First-principles data

With derived from DFT (r2SCAN), we obtain for KLiZrSe3 (Cmcm) a band gap of the r2SCAN run from which G0W0 starts of 1.23 eV.
With r²SCAN, we obtain for pyrite-type MnTe2 a largest atomic moment of 4.40 μB, a magnetisation of 0.00 T, a size of the spin polarisation at Fermi level of 0.00 % and a lead of parallel spins over the best other order of -97 meV per magnetic atom. As measured, it has an ordered moment of 5 μB (cubic, for Mn, 4.2 K).
With r2SCAN+rVV10, we obtain for SiAsS (C2/m) a net magnetic moment of 0.00 μB per atom.
With r²SCAN, we obtain for GdNiSi2(131) surface (Cmcm) a work function of 3.97 eV.
Calculations on Pd7Se4 (P2_12_12) with r²SCAN yield a top edge of the filled d states of -1.08 eV.
Calculations on AlWO4 (C2/m) with r2SCAN+U yield a net magnetic moment of 0.00 μB per atom.
With r²SCAN, we obtain for NdNb2O6F(001) surface (Imma) a surface energy of 0.88 J/m².
Calculations on NbBO4 (I41/amd) with r²SCAN yield a density of 5.23 g/cm³, an energy above competing phases of -53 meV/atom and a cohesive energy of 6.80 eV/atom. As measured, it has a density of 5.27 g/cm³ (zircon type, X-ray density).
With r²SCAN, we obtain for CdAlSbTe (R3m) a net magnetic moment of 0.00 μB per atom.
With derived from DFT (r2SCAN), we obtain for Ca2SnO4 (Pbam) a band gap of the r2SCAN run from which G0W0 starts of 3.52 eV.
Calculations on Ca5Al2Si3O14 (P1) with r²SCAN yield a bulk modulus of 70 GPa.
With r²SCAN, we obtain for the (110) surface of Fe3Si (Fm-3m) a work function of 4.73 eV.
With r2SCAN+DMFT at 600 K, we obtain for Ca2RhIrO6 (C2/m) a magnetic ions' share of the states at the poorer edge of the gap by DMFT, taken as 0 if there is no gap or a wide band sets it of 0.00 %.
With r2SCAN+U+rVV10, we obtain for CaMoO3 (Pnma) a volume of 11.9 Å³ per atom. Experimentally, it has a volume of 11.84 Å³/atom (diffraction).
Calculations on InAlTe3 (Cc) with HSE06 (remark: with a line 91% as strong at 351 cm⁻¹) yield a strongest infrared line in HSE06 of 255 cm⁻¹.
Calculations on chalcopyrite MgGeAs2 with r²SCAN yield a volume of 24.7 Å³ per atom.